As measured, unstrained Al1 Pt1 (cubic chiral B20 (FeSi type), P213) has a band gap of 0 eV (metallic, no gap).
Q: What does AM05 give for Al1 Pt1 in Pm-3m (in the PtCu lattice)?
A: The calculated band-gap energy is 0.00 eV.

Task: estimate the BEEF-vdW result for Co2 Sn1 Ti1 in I4/mmm.
Answer: calculated band-gap energy 0.00 eV

Task: estimate the DFT-PBEsol result for Au3 Pd1 Ta2 in P4mm.
Answer: calculated band-gap energy 0.00 eV

Experimentally, Ag1 Cd2 Ga1 S4 (Pmn21) has a band gap of 2.28 eV (single crystal, 297 K, optical absorption edge).
Task: estimate the hybrid DFT (HSE06) result for Ag1 Cd2 Ga1 S4 in I-42m.
Answer: calculated band-gap energy 2.13 eV

As measured, AgAlSe2 (I-42d) has a band gap of 2.5 eV.
Q: What does hybrid DFT (HSE06) give for chalcopyrite silver aluminum diselenide?
A: The calculated band-gap energy is 2.33 eV.

In the lab, SrSnO3 (perovskite, Pnma) shows an optical gap of 4.06 eV.
Q: What does hybrid DFT (HSE06) give for strontium tin oxide in Cmcm?
A: The calculated band-gap energy is 4.19 eV.

Task: estimate the DD-RSH-CAM result for Al6 Si5 in R-3c (-2.4% isotropic strain within the (0001) plane).
Answer: calculated band-gap energy 0.48 eV

Q: What does HSE06+D3(BJ) give for S4 Se4 Sn3 Zr1 in P3m1?
A: The calculated band-gap energy is 1.10 eV.